Simulation summary

Formula  Symmetry  Case  observed  Functional  Remark  Calculated band gap [eV]
BrIPb  -  two-dimensional (2D) nanosheet  -  revPBE  -  2.8
GeSi5C6  P31m  +1% biaxial strain in the (10-10) plane, other dimensions held  -  DFT-LDA  -  2.2
GeO8Si2Sn  P-1, no. 2  -  -  DFT-LDA  -  2.5
Ga5Al3As4Sb4  Cm  -  -  DFT (PBE)  -  0.0
Ga4SeTe5  Cm  at 4 GPa  -  rev-vdW-DF2  -  0.0
MgO3Zn2  P-3m1, no. 164  under biaxial strain of +1.5% in the (0001) plane  MgO3Zn2 (alloy, P63mc): band gap 3.99 eV (film, optical transmission)  GW (G₀W₀@PBE)  -  3.3
Co9Ag  Amm2  -  -  DFT (PBE)  -  0.0
Co4GeSi3  R3  +1.5% biaxial strain in the (0001) plane, other dimensions held  -  DFT (PBE)  -  0.0
Hg2STe  P6_3mc, no. 186  -  -  r2SCAN meta-GGA  -  0.0
beryllium monoxide  P4_2/mnm, no. 136  -  BeO (wurtzite, P63mc): band gap 10.6 eV  HSE06@PBE  -  9.1
CrMo3O12  Pm  on the lattice of WMo3O12  -  HSE03  doubtful  1.7
P2PbSn  R3m, no. 160  -  -  DFT-LDA  -  0.3
Hg4SSe3  P3m1, no. 156  -  -  HSE06 hybrid DFT  -  0.0
MoAl2  Fm-3m  -  MoAl2 (phase not stated): band gap 0 eV (metallic, no gap)  DFT (PBEsol)  -  0.0
TaNbRu2  P4/mmm  -3% biaxial strain in the (100) plane  -  DFT (PBEsol)  -  0.0
NbO6Rb2Ta  P4/mmm, no. 123  in the K2TaNbO6 lattice  -  r2SCAN meta-GGA  -  1.8
CdO4Zn3  P3m1, no. 156  -  CdO4Zn3 (alloy, P63mc): band gap 2.46 eV (film, near-band-edge luminescence)  DFT-LDA  -  0.2
Be2TaScSn2  P-3m1  at 4 GPa  -  DFT (PBEsol)  -  0.0
gallium mononitride  -  -  band gap 3.5 eV (bulk)  DFT-LDA  -  1.9
NbMoS2Se2  P3m1  +0.8% biaxial strain in the (0001) plane  -  DFT (PBE)  -  0.0
Hf3TiO8  P-4m2  on the lattice of Hf3ZrO8  -  r2SCAN meta-GGA  -  2.6
CdGa4Se8Zn  C2, no. 5  -  -  HSE06@PBE  -  2.3
La4N2Te3  Pnnm, no. 58  -  -  vdW-DF-cx  -  0.6
Si4TaTi2Zr  Pmmm, no. 47  -  -  r2SCAN meta-GGA  -  0.0
rutile-type calcium dibromide  P4_2/mnm, no. 136  -  -  GW (G₀W₀@LDA)  -  6.7
kalsilite (AlKO4Si)  P6_3, no. 173  under biaxial strain of +2% in the (0001) plane  -  HSE06@PBE  -  6.1
Pb2SSe  R-3m, no. 166  under biaxial strain of +2% in the (11-20) plane  unstrained PbS0.5Se0.5 (alloy, Fm-3m): band gap 0.33 eV (300 K)  HSE06 hybrid DFT  -  0.8
manganese thiophosphate  C2/m, no. 12  under biaxial strain of +1% in the (001) plane  unstrained MnPS3 (monoclinic, C2/m): optical gap 3.0 eV  TASK  -  2.4
lanthanum orthotantalate  P-4m2, no. 115  at 2.5 GPa  -  GW (G₀W₀@PBE)  -  3.1
K2Sb2Al2O7  P-3m1  +3.6% shear strain between [1-100] and [0001]  -  PBE+D3  -  3.4
elemental lead  I4_1/amd, no. 141  -  Pb (phase not stated): band gap 0 eV (a metal, no gap)  DFT-LDA  -  0.0
silicon(IV) oxide  C2, no. 5  -  SiO2 (phase not stated): band gap 9.0 eV (indirect)  WC  -  6.4